La2 Lu1 Mg3 N3 O3 [C2/m] was studied in HISS, where its V/N equals 14.2 Å3/atom.
Within rVV10, C10H6Cl2AgI4N2 [P-1] is found to have a mean density of states in a window of roughly ±0.4 eV centred on E_F of 0.131 states/eV per atom.
CdSn2HgSe4 [P2/m] was studied in PET-OMat-S (machine-learned potential), where its bulk modulus B_0 equals 51 GPa.
C1 O1 S1 [R3m] (under 1.5 GPa pressure) was studied in G0W0+BSE, where its lowest direct exciton binding energy equals 3.405 eV, its lowest bright exciton energy equals 7.383 eV and its refractive index at λ = 589 nm from the Bethe–Salpeter equation equals 1.699. When C1 O1 S1 (R3m) is measured, the refractive index is 1.574 (film, at 670 nm, 50 K, two-angle laser interferometry).
scheelite-type BaWO4 was studied in r2SCAN meta-GGA, where its V/N equals 16.9 Å3/atom.
Within DFT (PBEsol), Cd1 In4 Mg1 Se8 [R3m] is found to have a ρ of 5.595 g/cm3, a mean distance to the closest neighbouring atom of 2.636 Å, a cell length a of 8.031 Å, a unit-cell parameter c of 19.57 Å and an average Cd-site bond length (6 nearest neighbors) of 2.755 Å.
Al2 Li1 [Fm-3m] was studied in PET-OMat-S (machine-learned potential), where its G_H equals 2.07 GPa, its Young's modulus (Voigt–Reuss–Hill average) equals 6.13 GPa, its C11 equals 52.44 GPa, its C12 equals 45.69 GPa, its C44 equals 1.48 GPa and its Poisson's ratio from the Hill-averaged bulk and shear moduli equals 0.479.
Se1 Sn3 Te2 [P-3m1] (with the lattice vectors of Ge3SeTe2) was studied in DFT (PBEsol), where its G_H equals 30.43 GPa, its Young's modulus (Voigt–Reuss–Hill average) equals 82.66 GPa, its Poisson's ratio from the Hill-averaged bulk and shear moduli equals 0.358, its longitudinal sound velocity v_l (polycrystalline) equals 4.231 km s⁻¹, its transverse acoustic velocity v_T in polycrystalline form equals 1.988 km s⁻¹ and its Debye characteristic temperature from elastic data equals 228.4 K.
Within HSE06 hybrid DFT, Zr2AlB [R-3m] is found to have a mean density of states in a window of roughly ±0.2 eV centred on E_F of 0.467 states/eV per atom and an average v_F of 4.622 10⁵ m/s.
C2H6Hg [P21/c] (under 1 GPa pressure) was studied in HSE06+D3 (remark: doubtful), where its reciprocal of the direction-averaged inverse hole effective mass equals 2.681 m0.
Cr1 Ni2 Te4 [C2/m] was studied in r2SCAN meta-GGA, where its computed band-gap energy equals 0.00 eV.
Mo1 O8 Sr1 V2 [C2/m] ((010) biaxial strain, ε_∥ = -2.25%, ε_⊥ = 0) was studied in HSE06 hybrid DFT, where its largest local spin magnetic moment μ_spin equals 1.499 μ_B.
Ga1 In3 O16 P4 [C2] was studied in MS2, where its computed minimum direct band gap equals 3.026 eV.
Al4 Co1 Ni1 Ru2 [I-4m2] was studied in SCAN, where its mean density of states in a window of roughly ±0.4 eV centred on E_F equals 0.413 states/eV per atom.
Within MS2, Cr1 Cu2 [I4/mmm] (remark: not the ground state; doubtful) is found to have a computed band-gap energy of 0.00 eV.
Within HSE06 hybrid DFT, B1 Ga4 P5 [R3m] is found to have an electron band mass of 0.24 m0.
Mn1 Na2 Se4 Si1 [P-4] (under biaxial strain of -0.5% in the (100) plane) was studied in MACE-MPA-0+D3(BJ) (machine-learned potential) (remark: doubtful: the cells may differ in a second way, such as a distortion that only some of them made, so their differences needn't come from the stated change), where its strain energy equals -8.247 meV atom⁻¹ and its mean in-plane stress σ_∥ (positive = tensile) equals 0.084 GPa.
O4 Pb1 Sr3 [Pm-3m] was studied in DFT (PBEsol) (remark: without LO-TO splitting), where its maximum zone-center phonon frequency (no LO-TO splitting) equals 280 cm-1.
TaVSi [P4/nmm] was studied in DFT-LDA, where its V/N equals 14.0 Å3/atom.
Bi2 Fe1 O6 Sc1 [R-3] was studied in LDA+U, where its largest local spin magnetic moment μ_spin equals 4.166 μ_B.
CsRbMgI4 [Cmmm] was studied in r2SCAN+rVV10, where its electron band mass equals 0.46 m0.
Within PBEsol+SOC, C1 Ce2 N2 O2 [P-3m1] (with the lattice vectors of Yb2CN2O2) is found to have a net magnetization of 0.27 μB per atom.
Within r2SCAN0, Be1 Ga1 Ir1 Ti1 [F-43m] is found to have a computed minimum direct band gap of 2.093 eV.
Within PET-MAD-S 1.6 (machine-learned potential), Ag1 Au2 Ca1 In3 Y2 [Amm2] is found to have a V/N of 23.1 Å3/atom.
Within DFT (PBEsol), Ag1 Rh7 [Fm-3m] is found to have a V/N of 13.9 Å3/atom.
Cd2 Ge1 P4 Pb1 [I-4] was studied in HSE06 hybrid DFT, where its computed minimum direct band gap equals 0.849 eV.
Within HSE06 hybrid DFT, Au1 Ta2 [C2/m] (with the lattice vectors of V2Au) is found to have a mean density of states in a window of roughly ±0.2 eV centred on E_F of 0.542 states/eV per atom.
Within DFT (PBEsol), As5 Ga6 Sb1 [P3m1] is found to have a bulk modulus B_0 of 65 GPa.
Cd7 Ir3 [Im-3m] (under biaxial strain of -0.5% in the (111) plane) was studied in DFT (PBEsol), where its V/N equals 20.4 Å3/atom.
Within r2SCAN meta-GGA, As1 Rb1 Zn1 [P63/mmc] is found to have an electron band mass of 0.08 m0.
Within EAM (force field), Ag3 Co1 Cu4 [P2/m] is found to have a lowest zone-centre optic mode frequency (negative when imaginary) of 11.08 cm-1.
Within r2SCAN meta-GGA, Br3 K1 Yb1 [Pm-3m] (remark: 4f levels left out) is found to have a G_H of 13.05 GPa, a Young's modulus (Voigt–Reuss–Hill average) of 33.43 GPa, a C11 of 59.58 GPa, a C12 of 8.45 GPa and a C44 of 8.02 GPa.